Calculated properties

formula; symmetry; system; theory; remark; highest zone-center phonon frequency [cm⁻¹]; experimental value
PbCdSSe; R3m; -; PET-OMat-S (machine-learned potential); without LO-TO splitting; 198; -
rock-salt tin telluride; Fm3̄m; -; DFT (PBEsol); "doubtful; without LO-TO splitting"; 30; zone-centre TO phonon 3.2 meV (rock salt, 4 K)
α-GeTe; R3m; +0.75% biaxial strain in the (0001) plane; PET-OMAD-S (machine-learned potential); without LO-TO splitting; 103; unstrained GeTe (rhombohedral ferroelectric, R3m): highest zone-centre phonon 127 cm⁻¹ (Raman scattering)
HgCs₂S₂O₆; R3̄m; -; DFT (PBEsol); without LO-TO splitting; 922; -
half-Heusler FeTaSb; F4̄3m; -; DFT (PBE); without LO-TO splitting; 269; -
RbK₅S₆; Amm2; -; DFT (PBE); without LO-TO splitting; 460; -
Ta6WSi7; C2/m; -; MACE-MPA-0 (machine-learned potential); without LO-TO splitting; 464; -
Cd₄Te₃Se; P4̄3m; +3% equibiaxial strain in (111); PET-OMAD-S (machine-learned potential); without LO-TO splitting; 158; -
SnPbO₂; P4mm; -; rev-vdW-DF2; without LO-TO splitting; 425; -
PtRuPd₂Si₈; Pmm2; -; PET-OMat-S (machine-learned potential); without LO-TO splitting; 360; -
BaTiO3; Amm2; +1.5% uniaxial strain along [100]; DFT (PBE); without LO-TO splitting; 532; unstrained BaTiO3 (Amm2): highest zone-centre phonon 532 cm⁻¹ (Raman scattering)
ScGe₃B₃; R3m; -; PET-OMat-S (machine-learned potential); without LO-TO splitting; 978; -
Hf₂CaPbO₆; Pmm2; -; SevenNet-0 (machine-learned potential); without LO-TO splitting; 789; -
tetragonal strontium carbide; -; +1.5% [110] uniaxial strain; PBEsol+D4; without LO-TO splitting; 1867; unstrained SrC2 (I4/mmm): highest zone-centre phonon 1850 cm⁻¹ (powder)
AlInO₃; R32; -; MACE-MPA-0+D3(BJ) (machine-learned potential); without LO-TO splitting; 672; -
GeSi₇; Cmm2; -; DFT (PBE); without LO-TO splitting; 513; -